First-principles data

| crystal | symmetry | case | measured | theory | remark | result |
|---|---|---|---|---|---|---|
| SiC | F-43m | (110) surface, 18.5 Å slab, relaxed in the 1×1 cell, cut between atomic planes 1.54 Å apart, with Si and C outermost on both sides, for the Si atom 0.23 Å below the outermost atom | - | r²SCAN | - | z − z_bulk (z along the outward surface normal) -0.24 angstrom; lateral displacement relative to the bulk-terminated position 0.21 angstrom; net Bader charge 2.63 e; d_min(Si-C) 1.771 angstrom |
| rutile TiO2 with 1 La for Ti and 1 Sb for Ti in 8 formula units | - | lowest arrangement found, stress-free, space group C2, the ideal rutile cell's axes a ≤ b | - | r2SCAN+rVV10 | not checked against measurements; the rutile cell is partly reconstructed; functionals give different forms of the rutile cell; the cell is polar, so this may be a frozen ferroelectric's response; undoped rutile TiO2 comes out much too soft; includes local shifts around the defects | polarization estimated from nominal ionic charges 7.3 μC cm⁻² |
| InGaZnO4 | P2/m | gallium vacancy next to indium-site hafnium, Ga and Zn ordered in rows, charge -1, spin 1/2, on the In site with 6 O at a mean 2.19 Å, about C1 symmetry, nucleus: In with 6 O at 2.13 to 2.22 Å, 4.87 Å from the atom with the most spin | - | DD-PBE0 on HSE06 geometries | the isotropic part lacks core polarization | isotropic part of the ¹¹⁵In hyperfine interaction -4.08 MHz; anisotropic ¹¹⁵In hyperfine interaction constant b (A∥ = a + 2b) 0.27 MHz |
| reaction CO* → C* + O* on Si-terminated hexagonal MoSi2(10-11) | - | - | - | harmonic transition-state theory on RPBE//rev-vdW-DF2 | - | log10(k_f/s⁻¹) at 200 °C -3.3; log10(k_f/s⁻¹) at 300 °C -0.7; log10(k_f/s⁻¹) at 400 °C 1.1; log10(k_rev/s⁻¹) at 300 °C, per site at unit coverages -4.3; base-10 logarithm of the reactive sticking coefficient at 300 °C -8.7 |
| single Pd atom adsorbed on bare Si(100) in the p(2×2) asymmetric-dimer reconstruction | - | - | - | transition-state theory on HSE06//r2SCAN+rVV10 with r2SCAN+rVV10's prefactor | the same calculation in r2SCAN+rVV10 missed its lab check on barriers | surface-diffusion hop rate per path, lowest-barrier direction, 25 °C 200000 s⁻¹; surface-diffusion hop rate per path, lowest-barrier direction, 100 °C 5e+06 s⁻¹; surface-diffusion hop rate per path, lowest-barrier direction, 250 °C 1.9e+08 s⁻¹; surface-diffusion hop rate per path, lowest-barrier direction, 400 °C 1.5e+09 s⁻¹ |
| dissociation of adsorbed CH3O into HCHO* and H* on Si-terminated NiSi2(111) | - | - | - | r2SCAN+rVV10//rev-vdW-DF2 | the same calculation in rev-vdW-DF2 missed its lab check; the barrier may be too low, as DFT didn't follow the whole path | forward activation barrier from the adsorbed reactant 1.90 eV |
| β-IrSn4 | - | - | a = 6.31, c = 22.77 Å (diffraction) | r²SCAN | - | lattice parameter a 6.340 angstrom; lattice parameter c 23.082 angstrom |
| amorphous oxide with a metal composition of In:Ga:Zn = 1:1:4 | - | Zn atom (neighbours O at 1.93, 1.97 and 2.00 Å; H at 1.65 Å; nearest metal Zn at 2.94 Å; 1.65 Å from the defect) at an O vacancy holding one H (charge -1; as H on metal; the missing O was bonded to 4 Zn; nearest metals Zn at 1.9 Å, Zn at 2.1 Å, Zn at 2.1 Å, Zn at 2.8 Å and Zn at 3.0 Å) | - | LAK on r2SCAN geometries | such values missed their lab check; a learned potential made the glass; it may ionize in a larger cell; metals trap two of the electrons, and in HSE06 such forms are almost never as stable as charge +1 | zinc-67 quadrupolar coupling C_Q -10.5 MHz; asymmetry parameter of the nuclear quadrupole interaction 0.50 |
| GaAs | - | interstitial magnesium diffusion, path: the lowest for long-range travel, charge +2 | - | PBEsol | a rival form or path lies close; the same calculation in r2SCAN missed its lab check | pressure derivative of the migration barrier, dE_m/dP 3.4 Å^3; ∂E_m/∂ε_biax in the (001) plane, tensile strain positive -16 meV/%; minimum strain derivative of the migration barrier over orientations, uniaxial stress along [110] (tensile strain positive) -24 meV/%; maximum strain derivative of the migration barrier over orientations, uniaxial stress along [110] (tensile strain positive) 8 meV/% |
| a-In-Zn-O (cation ratio In:Zn = 2:1) | - | In atom (bonded to 6 O at 2.09 to 2.57 Å), pristine structure from quench run 2 | - | HSE06 on r2SCAN geometries | such values missed their lab check, which had only other elements; a learned potential made the glass | ¹¹⁵In quadrupolar coupling constant C_Q -193 MHz |
| N vacancy near the amorphous Al2O3/amorphous Si3N4 interface | - | 0.2 Å deep in the a-Si3N4 layer measured from interface 2, bonded to 2 Al and 2 Si | - | r²SCAN | one site in one model; the defect moves or rebonds away from this site; includes a wider rearrangement of the stack; not converged with the cell's size; the same calculation in HSE06 missed its lab check | E_t − E_v (+3/0), a-Si3N4 1.16 eV |
| Si at the Rh/SiO2 coincidence phase boundary, (111) plane of Rh against the O-terminated (0001) plane of α-quartz SiO2 | - | most stable interstitial site, one solute atom per 0.81 nm², matched at 13:4 surface cells, rotated by 13.9°, SiO2 strained by -1.5% and -1.5% | - | r²SCAN | not checked against measurements; an idealized interface, with no sites tried inside the SiO2; an atom of the other material was displaced | impurity segregation energy with respect to the substitutional position in bulk Rh (negative = attractive) -1.92 eV |
| amorphous HfO2 with 6.7 OH/nm² | - | dichlorobis(cyclopentadienyl)hafnium adsorbed on a full inhibitor layer of butanethiol (bound by BuSH + OH* → C4H9S* + H2O; 3.3 per nm²), less one molecule per cell,, surface cell area 1.19 nm² | - | r2SCAN+rVV10 | not checked against measurements; one patch of a glass that a learned potential made | molecular adsorption energy (negative if bound) -0.83 eV |
| clean W(110) surface | - | reaction Mo(cht)(CO)3 → C10H7MoO3* + H* (by C-H scission; Mo(cht)(CO)3 = tricarbonyl(cycloheptatriene)molybdenum) at a full inhibitor layer of aniline (bound by aniline → C6H6N* + ½ H2; 2.0 per nm²), supercell area 1.48 nm², p_gas = 10 Pa | - | transition-state theory on optB88-vdW//r2SCAN+rVV10 | not checked against measurements; assumes that the H is carried off; with estimated vibrations | log10 of the net turnover frequency in s⁻¹ at 150 °C, neglecting competing reactions 4.2; log10 of the net turnover frequency in s⁻¹ at 250 °C, neglecting competing reactions 4.1; log10 of the net turnover frequency in s⁻¹ at 350 °C, neglecting competing reactions 3.2 |
| splitting of an adsorbed B2 molecule into 2 B adatoms on Rh(211) | - | - | - | r2SCAN+rVV10//rev-vdW-DF2 | not checked against measurements; the slab's lower magnetic state isn't used | reaction energy E_rxn, non-interacting separate adsorbates -1.41 eV |
| TiCr2 | Fd-3m | - | - | r2SCAN + Boltzmann transport | this method missed its lab check | intrinsic (phonon-limited) resistivity ρ at 295 K 14.0 uOhm cm; intrinsic (phonon-limited) resistivity ρ at 373 K 18.6 uOhm cm; intrinsic (phonon-limited) resistivity ρ at 673 K 36.3 uOhm cm |
| chlorine interstitial (Cl_i) in amorphous Ga-Zn oxide with Ga:Zn = 1:2 | - | charge -1, as a chloride ion, with Cl bonded to Zn at 2.41 Å, Zn at 2.42 Å, Zn at 2.47 Å | - | r²SCAN | a learned potential made the glass | largest harmonic vibrational wavenumber with only the defect atoms free to move 236 1/cm; Bader charge q_Bader of that Cl -0.64 e |
| O interstitial in amorphous In2O3 | - | at a site where it rests at charge 0 as a peroxide ion, with O bonded to In at 2.24 Å, In at 2.37 Å, In at 2.47 Å, and O bonded to In at 2.28 Å, In at 2.29 Å, In at 2.31 Å | - | r²SCAN | a learned potential made the glass; not checked against measurements, and a related check on crystals missed; one site in one model | (0/−2) level relative to the valence band maximum 0.87 eV |
| clean Mo(110) surface | - | reaction Mo(NtBu)2(NMe2)2 → Mo(NtBu)2(NMe2)* + NMe2* (Mo(NtBu)2(NMe2)2 = bis(tert-butylimido)bis(dimethylamido)molybdenum) at a full inhibitor layer of butylphosphonic acid (bound by BuPO3H2 → PC4H10O3* + ½ H2; 5.9 per nm²), surface cell area 1.54 nm² | - | optB88-vdW//r2SCAN+rVV10 | not checked against measurements; a structure isn't fully relaxed; a surface atom is drawn up, over an unknown barrier; an inhibitor lifts off the surface, over an unknown barrier; from a constrained structure, not a true saddle; includes a rearrangement of the surface; its electronic state is in doubt; the inhibitors move aside, over an unknown barrier | E_TS − E(separated reactants) 3.52 eV; activation barrier relative to the adsorbed state 4.35 eV; ΔE‡ shift of the TS level by the inhibitor (inhibited − uninhibited, best site on each) 7.54 eV |
| gas-phase dissociation PtMe2⁺ → PtMe + CH3⁺ | - | - | - | ωB97M-V//ωB97X-D3(BJ) | not checked against measurements; includes a large, rough spin-orbit shift | D(0 K) 3.97 eV |
| amorphous TiO2 with 4.1 OH/nm² | - | reaction C4H10O3P* + H2 → BuPO3H2 + H* at a full inhibitor layer of butylphosphonic acid (bound by BuPO3H2 + OH* → PC4H10O3* + H2O; 3.4 per nm²), supercell area 1.46 nm², p_gas = 10 Pa | - | transition-state theory on ωB97M-V//r2SCAN+rVV10 | r2SCAN+rVV10 missed its lab check on layers' densities and losses; a lower path may exist; no saddle was found; one patch of a glass that a learned potential made | log10 of the reaction probability per surface collision at 250 °C -26.5 |
| the reaction SiBr2Cl* → SiBrCl* + Br* on Si-terminated C49-TiSi2(021) (axes a < c < b) | - | - | - | RPBE//rev-vdW-DF2 | not checked against measurements | reaction energy E_rxn, non-interacting separate adsorbates -0.62 eV |
| dissociative attachment of a free electron to WCl3(OH) (gas phase, products WCl2(OH)⁻ and Cl) | - | - | - | r2SCAN-D4//ωB97X-D3(BJ) | not checked against measurements; a ground state's spin is unsure | reaction threshold energy from thermochemistry at 0 K 2.76 eV |
| amorphous oxide with a metal composition of In:Ga:Zn = 2:1:3 | - | O atom (bonded to 1 In, 2 Ga and 1 Zn; 2.77 Å from the defect) at an O vacancy holding one H (charge +1; as H on metal; the missing O was bonded to 2 In and 1 Zn; nearest metals Zn at 1.8 Å, In at 2.0 Å, In at 2.3 Å, In at 3.3 Å and Zn at 3.5 Å) | - | HSE06 on r2SCAN geometries | such values missed their lab check; a learned potential made the glass | ¹⁷O C_Q 4.31 MHz |